chalcopyrite CuGaSe2 [I-42d], +3% biaxial strain in the (001) plane by MACE-MPA-0 (machine-learned potential) => volume 23 A^3/atom [measured: unstrained CuGaSe2 (I-42d): volume = 21.76 Å³/atom (293 K, diffraction)]
AuAgCd<sub>6</sub> [R-3m] by PET-OMAD-S (machine-learned potential) (remark: without LO-TO splitting) => ω<sub>max</sub>(Γ) 136 cm-1
Hg<sub>4</sub>S<sub>2</sub>SeTe [Pmmm] by GGA-PBEsol (remark: doubtful) => mean density of states in a window of roughly ±0.2 eV centred on E<sub>F</sub> 0.433 states/eV per atom
ordered Ge<sub>0.5</sub>Si<sub>2.5</sub>N<sub>4</sub> [Pm], -1.2% isotropic strain within the (010) plane by GGA-PBEsol => distance from N to its farthest first-shell neighbor 1.832 Å, strain along the (010) plane normal 0.576 %
Ni2GeSi [Pmc21], +1.5% biaxial strain in the (001) plane by GGA-PBEsol => distance from Ni to its farthest first-shell neighbor 2.782 Å, strain along the (001) plane normal -1.275 %
AlCo [Pm-3m], on the lattice of TiCo by r2SCAN meta-GGA => mean density of states in a window of roughly ±0.2 eV centred on E<sub>F</sub> 0.567 states/eV per atom, ⟨v<sub>F</sub>⟩ 4.198 10⁵ m/s, spin polarisation in the vicinity of the Fermi level 28.57 %, G<sub>Hill</sub> 55.47 GPa, VRH-averaged elastic modulus E 128.2 GPa, c<sub>11</sub> 96.11 GPa [measured: unstrained AlCo (B2, Pm-3m): Young's modulus = 294 GPa]
Ru2CoRh [Pmm2] by PET-OMat-S (machine-learned potential) (remark: not the ground state) => K<sub>0</sub> 232 GPa
ZrMo<sub>2</sub> Laves phase, uniaxial strain ∥ [110]: -1.6% by PET-OMAD-S (machine-learned potential) => volume 18 A^3/atom [measured: unstrained ZrMo2 (Fd-3m): volume = 17.92 Å³/atom (diffraction)]
Co<sub>3</sub>Sn<sub>3</sub>Si [Cm] by PET-OMat-S (machine-learned potential) => volume 17 A^3/atom
lead zirconate titanate 50/50 (Pb<sub>2</sub>ZrTiO<sub>6</sub>) [Amm2] by GGA-PBE => volume 14 A^3/atom
CrMnB<sub>8</sub> [P2/m] by SevenNet-l3i5 (machine-learned potential) => K<sub>0</sub> 203 GPa
WAs [I4<sub>1</sub>md], in the TaAs lattice by GGA-PBE => mean density of states in a window of roughly ±0.2 eV centred on E<sub>F</sub> 0.735 states/eV per atom, ⟨v<sub>F</sub>⟩ 3.571 10⁵ m/s
Ni<sub>2</sub>Cu<sub>3</sub> [I4/mmm], uniaxial strain ∥ [110]: +2% by GGA-PBEsol => ⟨ε<sub>⊥</sub>⟩ -0.770 %
Zr<sub>2</sub>N [P4<sub>2</sub>/mnm] by PET-OMat-S (machine-learned potential) => volume 16 A^3/atom
Ge<sub>5</sub>Si [P3m1], -1% isotropic strain within the (0001) plane by GFN1-xTB (tight binding) => total energy per atom referenced to zero strain 2.285 meV atom⁻¹, average in-plane stress (tensile positive) -1.522 GPa
Ni<sub>3</sub>MoF<sub>12</sub> [I4/mmm] by PBE+U => unit cell dimension a 7.887 Å, unit-cell parameter c 7.840 Å
2H-carborundum [P6<sub>3</sub>mc], uniaxial strain ∥ [1-100]: -3% by GGA-PBE => volume 10 A^3/atom [measured: unstrained SiC (P63mc): volume = 10.34 Å³/atom (diffraction)]
LaOs<sub>4</sub>Sb<sub>12</sub> [Im-3] by DFT-LDA (remark: doubtful) => mean density of states in a window of roughly ±0.4 eV centred on E<sub>F</sub> 0.321 states/eV per atom
IrCo<sub>2</sub>Ni [Pmm2] by vdW-DF-C09 => E<sub>form</sub> 0.0 eV atom⁻¹
LaBiAl<sub>2</sub>O<sub>6</sub> [I-42m], uniaxial strain ∥ [001]: -0.5% by GGA-PBEsol => volume 11 A^3/atom
Na2AgAl3O6 [C2/m], C2/m order with 67% unlike pairs by r²SCAN+D3(BJ) => volume 10 A^3/atom
SnGe [F-43m] by GGA-PBE => energy difference ΔE with respect to the I-4m2 phase -138.0 meV atom⁻¹
Bi<sub>2</sub>TaSbO<sub>8</sub> [Cm], +0.75% isotropic strain within the (010) plane by GGA-PBEsol => unit cell dimension a 15.08 Å, lattice parameter b 3.927 Å, unit-cell parameter c 5.578 Å, ρ<sub>calc</sub> 8.531 g/cm³, average nearest-neighbor distance 2.021 Å, shortest O–neighbor distance in the first coordination shell 1.887 Å
NiAgCu<sub>2</sub> [R3m] by GGA-PBEsol => ρ<sub>0λ</sub> within the basal plane 7.133 10⁻¹⁶ Ω m², ρ × λ parallel to the c axis 10.78 10⁻¹⁶ Ω m²
CSi<sub>11</sub> [C2] by DFT-LDA => volume 18 A^3/atom
YScIn<sub>2</sub>N<sub>4</sub> [R-3m] by PET-MAD-S 1.6 (machine-learned potential) => volume 13 A^3/atom
GeBi2As2I2 [R-3m] by HSE06 hybrid DFT => calculated band gap 0.4 eV
Li<sub>3</sub>Ca<sub>2</sub>Ni [P6<sub>3</sub>/mmc] by GGA-PBE => maximum local spin moment 0.000 μB
magnesium monoxide (MgO) [Fm-3m], uniaxial strain ∥ [111]: -1.5% by PBEsol+D3(BJ) => m<sub>h</sub>* (harmonic average over directions) 0.853 m_e, total energy per atom referenced to zero strain 2.297 meV atom⁻¹, uniaxial stress (tension positive) -5.072 GPa
HfTiSiGeO<sub>8</sub> [I-4m2] by MACE-MPA-0 (machine-learned potential) => E<sub>form</sub> -2.8 eV atom⁻¹
Sn2PbSi [Pmm2], +0.75% biaxial strain in the (001) plane by DFT-LDA => volume 30 A^3/atom
rhombohedral bismuth iron oxide [R3c] by r2SCAN meta-GGA (remark: not the ground state) => unit cell dimension a 5.598 Å, unit-cell parameter c 13.98 Å, ρ<sub>calc</sub> 8.215 g/cm³, average nearest-neighbor distance 2.011 Å, shortest Fe–neighbor distance in the first coordination shell 1.944 Å, distance from Fe to its farthest first-shell neighbor 2.170 Å [measured: a = 5.571, c = 13.868 Å (rhombohedrally distorted perovskite, single crystal, 300 K, hexagonal setting, single-crystal X-ray diffraction), density = 8.33 g/cm³ (rhombohedral R3c, powder, X-ray density, XRD Rietveld)]